Crystal  Symmetry  measured  Functional  Atomic volume [Å³ per atom]
Mn2HF3  P21/c  -  r2SCAN+U  12.6
double perovskite Cs₂AgGaBr₆  -  -  r2SCAN+rVV10  30.9
TiO₂-II  -  TiO2 (P42/mnm): volume 10.39 Å³/atom (300 K, diffraction)  r2SCANh  10.1
orthorhombic Cs₂BiSb  P2₁2₁2₁, #19  -  r2SCAN  50.1
tetragonal LaAuAl₃  I4mm, #107  -  r2SCAN  20.8
Zn12GaAl3Sb8Te10  P1  -  r2SCAN+rVV10  29.2
orthorhombic IrAsS₃  Pnma, #62  -  HSE06+D3  17.5
K2AsP  P212121  -  HSE06  29.9
Li2Ba3Te2F4  I4/mmm  -  HSEsol  22.6
Zr5N4  I4/m  -  r2SCAN  13.5
Be2CoTe3  Imm2  -  r2SCAN+rVV10  23.6
trigonal Li₂Cd(CN₂)₂  P3̄m1, #164  -  HSE06  11.9
trigonal Ti₆Sb₂O  P3̄m1, #164  -  r2SCAN  15.9
Ca3Fe2O7  Cmc21  -  r2SCAN  11.3
orthorhombic Rb₂Sn₂O₃  Pnma, #62  Rb2Sn2O3 (R-3m): volume 23.07 Å³/atom (diffraction)  r2SCAN  25.7
tetragonal FeOsO₄  I4₁md, #109  -  r2SCAN+U  10.7
hexagonal K₂Cu₂SeS  P6̄m2, #187  -  r2SCAN+rVV10  22.3
trigonal Ge₃SeS₂  P3m1, #156  -  r2SCAN  22.3
monoclinic Nd₃Ni₂Sb₃O₁₄  C2, #5  -  r2SCAN+U  12.8
tetragonal Pt₂SeS  P4̄m2, #115  -  r2SCAN  20.1
trigonal Mg₂AsI₃Br₄  P3̄, #147  -  HSE06  38.9
orthorhombic YGeSbTe₄  Pnma, #62  -  r2SCAN  34.8
hexagonal YTa₃S₆  P6₃22, #182  -  HSE06  19.8
trigonal BaPbBiAsF₄  P3m1, #156  -  rev-vdW-DF2  22.9